MS2 predicts that PbAuYMg (No. 216) (-1% biaxial strain in the (001) plane) has a volume of 23 Å³ per atom. rev-vdW-DF2 predicts that MoW3Te8 (Imm2) (-1.5% uniaxial strain along [001]) has a volume of 25 Å³ per atom. DFT-PBEsol predicts that HFeO₂ (No. 31) has a density of states within about 0.2 eV of the Fermi level of 0.459 states/eV per atom, a spin polarisation near the Fermi level of -99.67 % and a largest spin moment on one atom of 0.916 μB. Experiment gives HFeO2 (Pnma) an ordered moment of 3.8 μB (powder, for Fe, quoted from Bocquet and Kennedy). HSE06@PBE predicts that Cd₂SSe (No. 6) (-1.5% uniaxial strain along [100]) has a calculated band gap of 1.6 eV. DFT-PBEsol predicts that AlInScN₃ (No. 44) (-1% uniaxial strain along [001]) has a calculated band gap of 2.0 eV. HSE06@PBE predicts that Al₃Ga₂InAs₆ (No. 8) has a calculated smallest direct gap of 1.383 eV. MACE-MPA-0 (machine-learned potential) gives Sc2MgCdAl2O8 (Pm) a volume of 12 Å³ per atom. HSE03 predicts that an isolated sheet of WHfSe₂Te₂ has a calculated band gap of 0.0 eV. PBE0@PBE predicts that MgZn3SSe3 (Pm) (+2% biaxial strain in the (001) plane) has a calculated smallest direct gap of 3.273 eV. DFT (r2SCAN) gives MgTiS3 (P4mm) (remark: doubtful) a mean electron effective mass of 0.55 electron masses. PBE+D3 predicts that GaAlP2 (P-4m2) has a volume of 21 Å³ per atom. DFT (LDA) predicts that CdPbTe₂ (No. 156) (at 0.5 GPa) has a hole mass (harmonic mean over directions) of 0.395 m_e. DFT-PBEsol predicts that antiperovskite RhFe₃N (+1% biaxial strain in the (001) plane, other dimensions held) has a net magnetic moment of 1.7 μB per atom. When unstrained RhFe3N (Pm-3m) is measured, the saturation moment per atom is 1.66 μB (powder, saturation magnetisation). MACE-MPA-0 (machine-learned potential) gives HgCd₄SSe₄ (No. 160) a volume of 30 Å³ per atom. GW (G₀W₀@PBEsol) gives B3 beryllium selenide a calculated smallest direct gap of 5.731 eV. Experimentally, it has a smallest direct gap of 5.5 eV (zincblende, direct gap at zone centre). PET-OMat-S (machine-learned potential) gives In₄PAs₃ (No. 25) (+1.2% biaxial strain in the (001) plane) (remark: without LO-TO splitting) a highest zone-center phonon frequency of 284 cm⁻¹. DFT-PBEsol predicts that Ga₂Th (No. 141) (remark: without LO-TO splitting) has a highest zone-center phonon frequency of 269 cm⁻¹. DFT-PBE predicts that AlScLu₂O₆ (No. 87) has a mean electron effective mass of 0.91 electron masses. hybrid DFT (HSE06) predicts that a sheet of BiSbI6 has a calculated band gap of 2.9 eV. PBE+U gives layered lithium cobalt oxide a volume of 8 Å³ per atom. In the lab, it shows a volume of 8.06 Å³/atom (diffraction). vdW-DF-cx predicts that InAl4 (I4/mmm) has a density of states within about 0.2 eV of the Fermi level of 0.430 states/eV per atom. rev-vdW-DF2 predicts that SnGeSe₂ (No. 26) (-0.75% biaxial strain in the (001) plane) has a hole mass (harmonic mean over directions) of 0.323 m_e, an energy relative to the unstrained cell of 0.867 meV/atom and a mean in-plane stress, positive in tension of -0.666 GPa. DFT-PBEsol gives Cu3PAs (P-6m2) (at 2 GPa) a change in volume of -1.925 %. PET-OMAD-S (machine-learned potential) predicts that ZrNb2MoN4 (P-3m1) (-1% biaxial strain in the (11-20) plane) has an energy relative to the unstrained cell of 3.739 meV/atom and a mean in-plane stress, positive in tension of -5.746 GPa. SCAN gives W₂NbTa (No. 6) (remark: doubtful: it includes the strain energy of another functional's geometry) an energy relative to the P2/m order of -4.952 meV/atom. MS2 gives beta-SrSi2 (I41/amd) (-2.4% uniaxial strain along [001]) a density of states within about 0.2 eV of the Fermi level of 0.284 states/eV per atom. DFT-PBEsol predicts that NiRuSi₄ (No. 123) (remark: without LO-TO splitting) has a highest zone-center phonon frequency of 397 cm⁻¹. DFT (r2SCAN) gives Zn₅FeO₆ (No. 8) (remark: doubtful) a density of states within about 0.4 eV of the Fermi level of 0.121 states/eV per atom and a spin polarisation near the Fermi level of -76.77 %. HSE06@PBE gives MoWS₂Se₂ (No. 187) (-1% uniaxial strain along [1-100]) a calculated band gap of 1.3 eV. As measured, MoWS2Se2 (alloy, P63/mmc) has an optical gap of 1.74 eV (nanostructure, UV-Vis absorbance). DFT (r2SCAN) predicts that Ge₄Si₃C (No. 8) (-3.6% biaxial strain in the (001) plane) has a lattice constant a of 13.32 Å, a lattice constant b of 3.622 Å, a lattice constant c of 6.508 Å, a density of 4.519 g/cm³, a mean distance to the nearest neighbour of 2.147 Å and a shortest distance from Si to its first shell of neighbours of 1.930 Å. DFT-PBEsol predicts that Nb₂RuVO₈ (No. 71) (+1% biaxial strain in the (001) plane) (remark: doubtful) has a density of states within about 0.4 eV of the Fermi level of 0.520 states/eV per atom, a spin polarisation near the Fermi level of 59.11 %, a largest spin moment on one atom of 1.165 μB, an energy relative to the unstrained cell of 3.627 meV/atom and a mean in-plane stress, positive in tension of 5.681 GPa. DFT (r2SCAN) gives Zr₂CIn MAX phase a density of states within about 0.2 eV of the Fermi level of 0.259 states/eV per atom, a shear modulus (Hill average) of 89.81 GPa, a Young's modulus (Hill average) of 217.9 GPa, an elastic constant C11 of 264.4 GPa, an elastic constant C12 of 65.85 GPa and an elastic constant C13 of 61.79 GPa.